Calculated properties

## monoclinic LaNiGa intermetallic (space group No. 12)
r2SCAN+rVV10 results
calculated electronic band gap: 0.00 eV

## orthorhombic yttrium tantalate (YTaO4) (space group No. 36)
SevenNet-l3i5 (machine-learned potential) results
atomic volume: 13.6 A^3/atom
experiment: YTaO4 (P2/c): volume = 12.22 Å³/atom (diffraction)

## orthorhombic CdPt2In intermetallic (space group No. 25)
BEEF-vdW results
min. optical phonon freq. at Γ (imag. as negative): 19.16 cm^-1

## orthorhombic tridymite (silica) (space group No. 20), biaxially strained by -1% in the (001) plane
r²SCAN results
atomic volume: 14.6 A^3/atom
experiment: unstrained SiO2 (C2221): volume = 15.08 Å³/atom (diffraction)

## tetragonal Mn2FeSn intermetallic (space group No. 123)
LDA results
total magnetic moment per atom: 1.46 μ_B/atom
experiment: Mn2FeSn (alloy, P63/mmc): saturation moment per atom = 1.045 μB (5 K, neutron powder diffraction)

## monoclinic lutetium oxide LuO2 (space group No. 12)
MS0 results
calculated Eg^dir: 4.584 eV

## Sn3GeSi (space group R3m)
PBEsol results
min. optical phonon freq. at Γ (imag. as negative): 28.55 cm^-1

## tetragonal Sc2Zr2Ag intermetallic (space group No. 139)
SevenNet-0 (machine-learned potential) results
Hill shear modulus: 15.04 GPa
VRH-averaged elastic modulus E: 42.18 GPa
elastic tensor component C11: 97.35 GPa
elastic tensor component C12: 54.23 GPa
elastic tensor component C13: 64.25 GPa
elastic tensor component C33: 84.86 GPa

## SnGe3STe3 (space group Pm)
optB88-vdW results
atomic volume: 29.7 A^3/atom

## monoclinic calcium tin oxide CaSn2O5 (space group No. 15)
HSE06 results
calculated Eg^dir: 3.327 eV

## triclinic PdPt7In4 intermetallic (space group No. 2)
PBEsol results
formation energy from the elements: -0.42 eV/atom

## Mg4ZnSe5 (space group R3m), at 1.5 GPa
PBEsol results
min. optical phonon freq. at Γ (imag. as negative): 29.14 cm^-1
average electronic part of the relative permittivity: 5.240
direction-averaged n(0): 2.289
double refraction (ne − no): -0.039